Within r2SCAN, orthorhombic Al1 Cu2 (Cmcm) is found to have a λ at the reflectance dip of 530 nm and a reflectance at the dip minimum of 39 %.
Cs3Fe2Cl9 (P-3m1) was studied in r2SCAN+U+rVV10, where its m* of holes parallel to the (001) plane equals 2.6 mₑ and its mh* along c equals 3.3 mₑ.
Within HSE06, hexagonal Hg1 K1 Sb1 (P6_3/mmc) is found to have a theoretical band-gap energy (incl. SOC) of 0.24 eV. When Hg1 K1 Sb1 (P63/mmc) is measured, the band gap is 0.2 eV (roughly, an indirect gap, at 10 K, by angle-resolved photoemission, on a single crystal).
Within r2SCAN, φ-AgIn2 (I4/mcm) is found to have a L* value of 93, an a* of -1, a b* (CIELAB color) of 2 and a chroma (C*ab) of 2.
hexagonal In3 Pt2 Zr3 (P-62m) was studied in r2SCAN, where its real part of the dielectric function at 633 nm equals -1.8 and its dielectric loss factor ε″ at 633 nm wavelength equals 24.
tetragonal Ag3 Sc1 Y2 (P4/mmm) was studied in r2SCAN, where its imaginary part of the dielectric constant due to interband transitions at 0.5 eV equals 69, its imaginary part of the dielectric constant due to interband transitions at 0.75 eV equals 50, its imaginary part of the dielectric constant due to interband transitions at 1 eV equals 17, its imaginary part of the dielectric constant due to interband transitions at 1.25 eV equals 9.2, its imaginary part of the dielectric constant due to interband transitions at 1.5 eV equals 7.4 and its imaginary part of the dielectric constant due to interband transitions at 2 eV equals 6.2.
Ti4NbIr3 (Pmmm) was studied in r2SCAN, where its spectral width of the hyperbolic regime equals 0.00 eV and its interband ε2 averaged over 800–2500 nm equals 44.
TaMo2Si6 (C222) was studied in r2SCAN, where its C11 equals 409 GPa, its C12 equals 75.5 GPa, its C13 equals 117 GPa, its C22 equals 432 GPa, its C23 equals 105 GPa and its C33 equals 477 GPa.